Calculated properties

[MS1] AgBi2Te4Zr (space group P2/m), under an applied pressure of 2 GPa: calculated energy band gap = 0.0 eV
[SevenNet-l3i5 (machine-learned potential)] Au2CdLaZn2 (space group P-3m1): V/N = 21 Å³/atom
[DFT-r2SCAN] NiTi austenite, under an applied pressure of 8 GPa: V/N = 13 Å³/atom; vs expt.: NiTi (P21/m) at ambient pressure: volume = 13.68 Å³/atom (diffraction)
[LMBJ] S6Sr3W (space group C2/m) (remark: doubtful): reciprocal of the direction-averaged inverse hole effective mass = 1.794 m₀